{"formula": "Sc2O3", "sg": "R-3c", "measured": "Sc2O3 (Ia-3): volume = 11.89 Å³/atom (296 K, diffraction)", "xc": "PBE", "volume [Å³/atom]": 11.9}
{"formula": "FeCo₃", "sg": "Pm-3m, #221", "xc": "MEAM (force field)", "volume [Å³/atom]": 11.3}
{"formula": "Ca3AsBr3", "sg": "Pm-3m", "xc": "r2SCAN", "volume [Å³/atom]": 29.8}
{"formula": "Al3InP2As2", "sg": "Fmm2", "xc": "PBE", "volume [Å³/atom]": 23.4}
{"formula": "TiO₂-II", "measured": "TiO2 (P42/mnm): volume = 10.41 Å³/atom (diffraction)", "xc": "Buckingham (force field)", "volume [Å³/atom]": 10.0}
{"formula": "BaSnF₄", "sg": "P4/nmm, #129", "xc": "PBE+D3(BJ)", "volume [Å³/atom]": 17.6}
{"formula": "HfTiO4", "sg": "Pmc21", "xc": "PBE", "volume [Å³/atom]": 18.8}
{"formula": "CdSnSb₂", "sg": "R3m, #160", "xc": "PET-OMat-S (machine-learned potential)", "volume [Å³/atom]": 36.5}
{"formula": "Ge₂CO₂", "sg": "I-4m2, #119", "xc": "PBE+D3(BJ)", "volume [Å³/atom]": 12.2}
{"formula": "CdHgS₂", "sg": "R3m, #160", "xc": "PET-OMat-S (machine-learned potential)", "volume [Å³/atom]": 26.5}
{"formula": "LuIn₃", "sg": "Pm-3m, #221", "measured": "volume = 23.59 Å³/atom (diffraction)", "xc": "PET-OMAD-S (machine-learned potential)", "volume [Å³/atom]": 23.2}
{"formula": "ZnSnO₃", "sg": "C2/m, #12", "xc": "SCAN", "volume [Å³/atom]": 12.6}
{"formula": "ZnAlGaSe4", "sg": "I-4", "xc": "PBE", "volume [Å³/atom]": 25.0}
{"formula": "PtSeTe", "sg": "P-3m1", "xc": "PET-OMAD-S (machine-learned potential)", "volume [Å³/atom]": 21.9}
{"formula": "Co3Ir", "sg": "Pm-3m", "xc": "PBEsol", "volume [Å³/atom]": 11.2}
{"formula": "ZrSiC₂", "sg": "P3m1, #156", "xc": "PBEsol", "volume [Å³/atom]": 13.1}
{"formula": "Hg3Se2Te", "sg": "Imm2", "xc": "Stillinger-Weber (force field)", "volume [Å³/atom]": 29.9}
{"formula": "α-PbO2-type GeO2", "sg": "Pbcn", "measured": "GeO2 (P42/mnm): volume = 9.26 Å³/atom (diffraction)", "xc": "SevenNet-0+D3(BJ) (machine-learned potential)", "volume [Å³/atom]": 9.4}
{"formula": "Na₂NiCl₄", "sg": "Pbam, #55", "xc": "PET-OMat-S (machine-learned potential)", "volume [Å³/atom]": 21.7}
{"formula": "TiHfCN", "sg": "P4/mmm", "xc": "PBE", "volume [Å³/atom]": 11.1}
{"formula": "bcc Li", "measured": "volume = 21.05 Å³/atom (20 K, diffraction)", "xc": "PET-MAD-S 1.6 (machine-learned potential)", "volume [Å³/atom]": 21.4}
{"formula": "3C-GaP", "measured": "volume = 20.24 Å³/atom (diffraction)", "xc": "PBE", "volume [Å³/atom]": 20.8}
{"formula": "zinc blende SiGe", "sg": "F-43m, #216", "xc": "CHGNet 0.3.0 (machine-learned potential)", "volume [Å³/atom]": 22.1}
{"formula": "AlF₃", "sg": "R-3m, #166", "measured": "AlF3 (R-3c): volume = 10.90 Å³/atom (diffraction)", "xc": "WC", "volume [Å³/atom]": 11.9}